compound  space group  theory  result  observed
NaHSO4·H2O  Cc, monoclinic  HSE06 hybrid DFT  theoretical Eg (direct) 7.46 eV  -
K4HfTiO6  Cm  r2SCANh  theoretical Eg (direct) 5.17 eV; theoretical Eg^SOC 5.16 eV; D_calc 3.97 g/cm^3  -
NbTe4I  C2/m  HSE06 hybrid DFT  theoretical Eg (direct) 0.68 eV  -
TlCrSe2  P-3m1  HSE06 hybrid DFT  theoretical Eg (direct) 1.68 eV  -
PbHfO3  R3c, rhombohedral  HSE06 hybrid DFT  theoretical Eg (direct) 4.18 eV; D_calc 9.98 g/cm^3; E_compound − E_competing phases 31 meV per atom  PbHfO3 (perovskite, Pbam): band gap = 3.4 eV (optical measurement)
Nb2WHTe6  Cm, monoclinic  r2SCAN meta-GGA  theoretical Eg (direct) 0.33 eV  -
Ba2BiPaO6  P21/c  HSE06 hybrid DFT  theoretical Eg (direct) 4.13 eV; theoretical Eg^SOC 3.37 eV; D_calc 7.78 g/cm^3  -
ZnIn4SeS4  R3m, rhombohedral  HSE06 hybrid DFT  theoretical Eg (direct) 0.69 eV  -
CdS  P63/mmc, hexagonal  HSE06+D3  theoretical Eg (direct) 2.38 eV; D_calc 5.15 g/cm^3; E_compound − E_competing phases 78 meV per atom  CdS (hexagonal, P63mc): density = 4.82 g/cm³ (298 K); CdS (wurtzite, P63mc): band gap = 2.42 eV (at Γ)
RbSbTe2  R-3m, rhombohedral  HSE06 hybrid DFT  theoretical Eg (direct) 1.63 eV  -
RbBr2F  Cmcm, orthorhombic  r2SCAN+rVV10  theoretical Eg (direct) 2.12 eV  -
RbCa2Sb3O10  P4/mmm, tetragonal  HSE06 hybrid DFT  theoretical Eg (direct) 1.79 eV; D_calc 5.05 g/cm^3  -